Simulation summary

the CsHg2GaSe4 (010) surface (I222, no. 23) (film 12.4 angstroms in thickness) was studied in PBEsol, where its computed min. direct gap equals 1.612 eV.
CaHOF (Pmn21, no. 31) was studied in HISS, where its computed min. direct gap equals 7.910 eV.
The (100) surface of RbCuO2 (Cmcm) (4.9 Å film) was studied in HISS, where its computed min. direct gap equals 4.205 eV.
Within PBEsol, the MgSnO2 (100) surface (Ama2, no. 40) (film 14.5 angstroms in thickness) is found to have a computed min. direct gap of 2.008 eV.
Within optPBE-vdW, an ultrathin sheet of ScBr2I (C2/m, no. 12) (1L nanosheet) is found to have a computed min. direct gap of 2.636 eV.
the K2PtSb2 (100) surface (Cmcm, no. 63) (film 13.8 angstroms in thickness) was studied in HSE06 (remark: doubtful: the cells may differ in a second way, such as a distortion that only some of them made, so their differences needn't come from the stated change), where its computed min. direct gap equals 1.165 eV.
Within HSE06, the (001) surface of Ag2S (P212121) (10.6 Å film) is found to have a computed min. direct gap of 0.935 eV. As measured, bulk Ag2S (monoclinic phase I (distorted anti-PbCl2 type), P21/c) has a band gap of 0.9 eV (synchrotron IR transmission).
the Pb3SeTe2 (010) surface (Pmmn, no. 59) (film 12.7 angstroms in thickness) was studied in SG4, where its computed min. direct gap equals 1.015 eV.
BaMgS2 (Pnma, no. 62) was studied in r2SCAN, where its computed min. direct gap equals 2.824 eV.
The (010) surface of Pb6Se5Te (C2/m) (13.1 Å film) was studied in revTPSS, where its computed min. direct gap equals 1.071 eV.
Within HSE06, BeCd2ZnS4 (R3m, no. 160) is found to have a computed min. direct gap of 2.655 eV.
Within BEEF-vdW, the (11-20) surface of Al4NP3 (R3m) (3.7 Å film) is found to have a computed min. direct gap of 2.473 eV.